{"compound": "BeCuGaSe3", "space_group": "No. 9", "method": "LDA", "calculated smallest direct gap [eV]": 0.819}
{"compound": "AgAlO2", "space_group": "No. 194", "system": "[0001]–[11-20] shear strain: +6.75%", "method": "r2SCAN", "remark": "doubtful: two programs disagree under PBEsol", "harmonic average of the effective mass of holes over crystal directions [m_e]": 4.095}
{"compound": "Mg4CdHgS6", "space_group": "P1", "method": "GLLB-SC", "calculated smallest direct gap [eV]": 3.910}
{"compound": "C2Br3N", "space_group": "P21/c", "system": "at 1.5 GPa", "method": "r2SCAN+D3(BJ)", "remark": "doubtful", "harmonic average of the effective mass of holes over crystal directions [m_e]": 2.764}
{"compound": "AlCoRuTa", "space_group": "No. 47", "method": "MACE-MPA-0 (machine-learned potential)", "incompressibility [GPa]": 245}
{"compound": "monoclinic HfO2", "space_group": "No. 14", "method": "r2SCAN", "calculated Eg [eV]": 4.59, "measured": "band gap 5.9 eV"}
{"compound": "Au8Ge", "space_group": "No. 139", "method": "r2SCAN", "volume [A^3/atom]": 17.6}
{"compound": "Pt5PdZn4", "space_group": "P4/mmm", "method": "MACE-MPA-0 (machine-learned potential)", "remark": "without LO-TO splitting", "top zone-centre optical mode [cm⁻¹]": 192}
{"compound": "Fe5CoRh2", "space_group": "P42/mmc", "method": "vdW-DF2", "calculated Eg [eV]": 0.00}
{"compound": "F4La2SrTe2", "space_group": "No. 139", "method": "HSE06", "calculated Eg [eV]": 1.36}
{"compound": "AgBaO4P", "space_group": "No. 82", "method": "OFR2", "volume [A^3/atom]": 18.4}
{"compound": "SiTi", "space_group": "No. 65", "system": "+1.5% strain applied along the [001] axis", "method": "r2SCAN", "first-shell Si bond distance (max.) [angstrom]": 2.820, "mean ε_trans [%]": -0.522}
{"compound": "full-Heusler Fe2MnSi", "system": "(001) plane strained biaxially by +3%, remaining dimensions unchanged", "method": "PBEsol+DMFT", "calculated Eg [eV]": 0.00}
{"compound": "C3Hf2OZr2", "space_group": "No. 166", "method": "SOGGA11", "DOS near EF (about ±0.2 eV) [states/eV per atom]": 0.296}
{"compound": "ordered Mg0.125Zn0.875O", "space_group": "No. 8", "method": "SevenNet-l3i5 (machine-learned potential)", "volume [A^3/atom]": 12.4}
{"compound": "Bi4Cu3La3", "space_group": "No. 220", "method": "HSE06", "remark": "doubtful: it includes the strain energy of another functional's geometry", "E_f [eV per atom]": -0.83}
{"compound": "YIG (Fe5O12Y3)", "method": "rev-vdW-DF2+U", "maximum atom-resolved spin moment [Bohr magnetons]": 4.334, "measured": "ordered moment 3.75 μB (garnet, for Fe, octahedral (a) site, polarized neutron diffraction)"}
{"compound": "CaPPd2Si", "space_group": "No. 107", "system": "+0.5% strain applied along the [100] axis", "method": "r2SCAN", "c lattice constant [angstrom]": 9.886, "density [g/cc]": 6.093, "mean nearest-neighbour (NN) spacing [angstrom]": 2.494, "minimum first-shell distance around Si [angstrom]": 2.235, "first-shell Si bond distance (max.) [angstrom]": 2.447, "mean ε_trans [%]": -0.137}
{"compound": "FeLu3O6", "space_group": "No. 36", "system": "with the lattice vectors of La3FeO6", "method": "PBEsol", "magnetic moment [μB/atom]": 0.50}
{"compound": "La3AgO6", "space_group": "P2/m", "method": "HSE06", "calculated smallest direct gap [eV]": 2.527}
{"compound": "Na2Nb2Se3S", "space_group": "P3m1", "method": "PBEsol", "E_f [eV per atom]": -1.11}
{"compound": "Ba3SSe2", "space_group": "No. 164", "system": "(11-20)-plane biaxial strain: -1%", "method": "LDA", "calculated Eg [eV]": 1.64}
{"compound": "CS2", "space_group": "P42/mnm", "method": "rVV10", "lowest zone-centre optic mode frequency (negative when imaginary) [cm⁻¹]": 55.45}
{"compound": "Pt3RuSi4Y2", "space_group": "No. 115", "method": "SevenNet-l3i5 (machine-learned potential)", "lowest zone-centre optic mode frequency (negative when imaginary) [cm⁻¹]": 58.83}
{"compound": "Fe2Mn2Ni3", "space_group": "No. 160", "system": "10 GPa", "method": "PBEsol+DMFT", "calculated Eg [eV]": 0.00}
{"compound": "ordered W0.5Mo0.5S2", "space_group": "No. 8", "method": "r2SCAN+D3(BJ)", "volume [A^3/atom]": 17.9}
{"compound": "AlB2Fe2", "space_group": "No. 65", "system": "(001)-plane biaxial strain: +0.8%", "method": "CHGNet 0.3.0 (machine-learned potential)", "volume [A^3/atom]": 9.2, "measured": "unstrained AlB2Fe2 (Cmmm): volume 9.28 Å³/atom (diffraction)"}
{"compound": "Ga5Al3AsSb7", "space_group": "Pmm2", "method": "PET-OMAD-S (machine-learned potential)", "E_f [eV per atom]": -0.14}
{"compound": "F3Sb", "space_group": "No. 40", "method": "HSEsol", "calculated smallest direct gap [eV]": 6.013, "median optical transition energy [eV]": 8.920}
{"compound": "β-Mn2V2O7", "space_group": "C2/m", "method": "GAM", "remark": "without LO-TO splitting", "top zone-centre optical mode [cm⁻¹]": 848}
{"compound": "FeIn4", "space_group": "No. 229", "method": "optB86b-vdW", "volume [A^3/atom]": 23.1}
{"compound": "CoGaNiRu", "space_group": "No. 216", "method": "HSE06", "magnetic moment [μB/atom]": 0.74}